{"formula": "tetragonal ordered HgS₀.₅Te₀.₅", "sg": "P4/mmm, #123", "xc": "r²SCAN", "remark": "without LO-TO splitting", "top optical phonon [cm-1]": 165}
{"formula": "ZrTi3Nb2N6", "sg": "P4/mmm", "xc": "PET-OMat-S (machine-learned potential)", "remark": "without LO-TO splitting", "top optical phonon [cm-1]": 604}
{"formula": "trigonal ZrSiC₂", "sg": "P3m1, #156", "xc": "MACE-MPA-0+D3(BJ) (machine-learned potential)", "remark": "without LO-TO splitting", "top optical phonon [cm-1]": 722}
{"formula": "zinc blende copper monochloride", "lab value": "highest zone-centre phonon 166 cm⁻¹ (4.2 K, inelastic neutron scattering)", "xc": "CHGNet 0.3.0+D3(BJ) (machine-learned potential)", "remark": "without LO-TO splitting", "top optical phonon [cm-1]": 203}
{"formula": "WSeTe", "case": "freestanding sheet", "xc": "PBEsol", "remark": "without LO-TO splitting", "top optical phonon [cm-1]": 279}
{"formula": "rock-salt YN", "sg": "Fm-3m", "xc": "PET-MAD-S 1.6 (machine-learned potential)", "remark": "without LO-TO splitting", "top optical phonon [cm-1]": 234}
{"formula": "Y2ScAlN4", "sg": "R3m", "xc": "MACE-MPA-0 (machine-learned potential)", "remark": "without LO-TO splitting", "top optical phonon [cm-1]": 619}
{"formula": "SnSSe", "case": "sheet", "xc": "PBE", "remark": "without LO-TO splitting", "top optical phonon [cm-1]": 315}